Calculated properties

[DFT (r2SCAN)] Cu2SnTe3 (Cm), Se substituting for Sn, 1 in 5: lattice parameter along the a axis = 7.535 Å, unit-cell parameter b = 12.88 Å, unit-cell edge length c = 4.315 Å, ⟨dNN⟩ (dopant site, 4-fold coordination) = 2.930 Å, ΔV_atom/V_atom = -0.634 %
[DFT (r2SCAN)] C3Hf4Sb (P63/mmc, No. 194), substitutional P on the C site (site 1 of 2), 1 in 18: lattice parameter along the a axis = 3.373 Å, unit-cell edge length c = 24.50 Å, ⟨dNN⟩ (dopant site, 6-fold coordination) = 2.486 Å, ΔV_atom/V_atom = 1.631 %
[r²SCAN+rVV10] Al5Ni (P4/mmm, No. 123), (110)-oriented surface, 7.9 Å film: surface energy = 1.47 J/m^2
[DFT (LDA)] KBrF4 (I4/mcm): computed widest DOS gap near the Fermi level EF = 3.142 eV, computed HOMO-LUMO energy gap ΔEHL = 3.142 eV
[DFT (LDA)] In7AlP7As (Pm), neutral P vacancy (site 6 of 7), 32-atom cell, from the pure elements (remark: doubtful: it includes the strain energy of another functional's geometry): ΔEf = 2.62 eV
[DFT (r2SCAN)] Cd2ZnSSe2 (Cmc21), Ga substituting for Zn, 1 in 6: computed widest DOS gap near the Fermi level EF = 1.358 eV, computed HOMO-LUMO energy gap ΔEHL = 0.000 eV
[DFT (r2SCAN)] Rh8Sn (I4/mmm, No. 139), (001)-oriented surface, 7.7 Å film: surface energy = 2.29 J/m^2
[r²SCAN+SOC] CSbTi2 (R-3m, No. 166), substitutional N on the C site, 1 in 7: substitution energy E_sub = -1.46 eV
[DFT-PBEsol] Cu8Fe (I4/mmm, No. 139), (001)-oriented surface, 3.5 Å film (remark: not the ground state): work function = 4.73 eV
[DFT (r2SCAN)] InLa12Y3 (P4/mmm, No. 123), neutral interstitial In, 32-atom cell: average DOS within approximately ±0.4 eV of the Fermi level = 1.247 states/eV per atom
[DFT-PBEsol] Cd2MgSTe2 (Immm, No. 71): cell volume per atom = 24.3 A^3/atom
[MS1] At6Rb2Te (I4/m, No. 87), (101)-oriented surface, 6.7 Å film: ionization potential = 5.66 eV
[DFT (r2SCAN)] potassium thiotellurite (K2TeS3) (P21/c, No. 14), substitutional Nb on the Te site, 1 in 4: lattice parameter along the a axis = 6.472 Å, unit-cell parameter b = 8.786 Å, unit-cell edge length c = 14.61 Å, ⟨dNN⟩ (dopant site, 3-fold coordination) = 2.279 Å, ΔV_atom/V_atom = -2.958 %
[PET-OMat-S+D3(BJ) (machine-learned potential)] Cl6Cu2Te, neutral Cu-on-Te antisite in a sheet, 36-atom cell, from the pure elements: ΔEf = 0.59 eV
[DFT (r2SCAN)] Na2HgBr4 (Cmmm), neutral Br vacancy (5-fold site), 28-atom cell: computed widest DOS gap near the Fermi level EF = 1.611 eV, computed HOMO-LUMO energy gap ΔEHL = 0.000 eV
[PBE0] zircon-type scandium vanadate (I41/amd, No. 141): computed widest DOS gap near the Fermi level EF = 4.924 eV, computed HOMO-LUMO energy gap ΔEHL = 4.924 eV; vs measured: optical gap = 3.49 eV (77 K, lowest band of the luminescence excitation spectrum)
[r²SCAN+rVV10] Se4Sn3 (R-3m, No. 166), free-standing 2D crystal, 1 layer (remark: doubtful): work function = 5.18 eV
[DFT (r2SCAN)] InS2Sc (P63/mmc, No. 194), (11-20)-oriented surface, 5.5 Å film: surface energy = 0.68 J/m^2
[DFT (r2SCAN)] Co3NiP4 (Pm), neutral P vacancy (next to 5 Co and 1 Ni), 32-atom cell: average displacement of first-nearest-neighbor atoms away from the defect site = 0.131 Å, largest host-atom relaxation distance = 0.180 Å
[DFT (r2SCAN)] vacancy-ordered double perovskite potassium hexabromoosmate(IV): reflectivity at 589 nm = 11.31 %, index of refraction at 589 nm = 1.812, 589 nm extinction coefficient = 0.514, index of refraction at 193 nm = 1.751, 193 nm extinction coefficient = 0.739
[SevenNet-0 (machine-learned potential)] Mg2SeTe (P4/mmm, No. 123): cell volume per atom = 23.9 A^3/atom
[DFT (LDA)] AsBe2P3Si2 (Pm, No. 6) (remark: doubtful: it includes the strain energy of another functional's geometry): energy of mixing ΔE_mix (reference states: BeSiP2 and BeSiAs2, both in space group Pmn21) = 4.789 meV/atom
[vdW-DF] AlIn2 (Fddd, No. 70), (010)-oriented surface, 9.7 Å film: work function = 3.81 eV
[hybrid DFT (HSE06)] Mg2S3Te2Zn3 (R3m, No. 160), neutral interstitial Zn, 30-atom cell: computed widest DOS gap near the Fermi level EF = 1.283 eV, computed HOMO-LUMO energy gap ΔEHL = 1.283 eV
[r²SCAN+D3(BJ)] CuGeP2 (I-42d, No. 122): average DOS within approximately ±0.2 eV of the Fermi level = 0.482 states/eV per atom
[DFT-PBEsol] NTaW (P3m1, No. 156) (remark: without LO-TO splitting): ω_max(Γ) = 531 1/cm
[r²SCAN+rVV10] BGa2N3 (Imm2, No. 44): computed band gap Eg = 3.12 eV
[PBEsol+D3] AgCl5K4 (I4, No. 79), (100)-oriented surface, 9.5 Å film: computed smallest valence-to-conduction band gap at the same k-point = 3.529 eV
[DFT-PBEsol] Cl2CsLi (P4/nmm, No. 129), (100)-oriented surface, 12.1 Å film: ionization potential = 6.21 eV
[PET-OMAD-S (machine-learned potential)] GaPt2SbZr2 (I-42d, No. 122): stiffness matrix element C44 = 72.76 GPa, Poisson's ratio (Hill) = 0.308, speed of sound (longitudinal, polycrystalline) = 4.662 km/s, transverse wave speed cT in a polycrystalline solid = 2.456 km/s, elastic Debye temperature θD = 299.7 K
[PET-OMAD-S (machine-learned potential)] Ag2Nb2S5Se (Cm, No. 8): enthalpy of formation = -0.71 eV atom⁻¹
[GW (G0W0@r²SCAN)] BrF2GeTl (P21/m, No. 11): computed smallest valence-to-conduction band gap at the same k-point = 4.391 eV